DFT results

HSE06@PBE predicts that GeSi7 in P-4m2, tetragonal has a computed energy band gap of 1.1 eV.
HSE06@PBE gives lutetium orthotantalate (LuTaO4) in P2/c, monoclinic a computed energy band gap of 6.3 eV.
In experiments on AgCl (rock-salt, Fm-3m) at ambient pressure, the band gap is 3.2 eV (300 K, indirect). r²SCAN predicts that rock-salt AgCl in Fm-3m (at 4 GPa) has a computed energy band gap of 1.4 eV.
PET-OMAD-S (machine-learned potential) gives ZnPbSSe in P3m1, trigonal (at 2 gigapascals) a cell volume per atom of 26 Å^3/atom.
HSE gives Ti2CO2 in I-4m2, tetragonal (at 6 gigapascals) a computed smallest valence-to-conduction band gap at the same k-point of 1.634 eV.
PET-OMAD-S (machine-learned potential) predicts that V5HfCN5 in P3m1 has a cell volume per atom of 9 Å^3/atom.
As measured, CsPbBr3 (Pnma) at ambient pressure has a hole mass of 0.26 m_e (angle-resolved photoelectron spectroscopy). LDA gives cubic caesium lead bromide in Pm-3m, cubic (at 1.5 gigapascals) a hole effective mass (harmonic mean over directions) of 0.113 m_e.
In experiments on Zr2Al (I4/mcm), a = 6.854, c = 5.501 Å (powder, X-ray diffraction). In experiments on Zr2Al (phase not stated), the density is 5.654 g/cm³ (X-ray density). GGA-PBEsol predicts that Zr2Al in I4/mcm has a crystallographic density Dx of 5.694 g/cm3, a mean nearest-neighbour distance of 2.816 Å, a cell parameter a of 6.759 Å, a c-axis lattice parameter of 5.348 Å and a mean distance between the aluminum site and the 10 closest atoms of 2.852 Å.
LDA gives LiPdCu intermetallic in Imma, orthorhombic (in the LiAuCu lattice) a density of electronic states g(E) within roughly 0.2 eV on either side of the Fermi level of 0.329 states/eV per atom.
r²SCAN gives scandium orthotantalate (ScTaO4) in P-4m2, tetragonal a cell volume per atom of 11 Å^3/atom.
LDA predicts that palladium nickel germanide (PdNiGe2) in P21/m, monoclinic has a cell volume per atom of 14 Å^3/atom.
PET-OMat-S (machine-learned potential) predicts that aluminum telluride (Al7Te10) in R32, rhombohedral ((10-10) plane strained biaxially by -0.5%) has a strain energy Es of 0.214 meV atom⁻¹ and an avg. in-plane stress (+ = tension) of -0.209 GPa.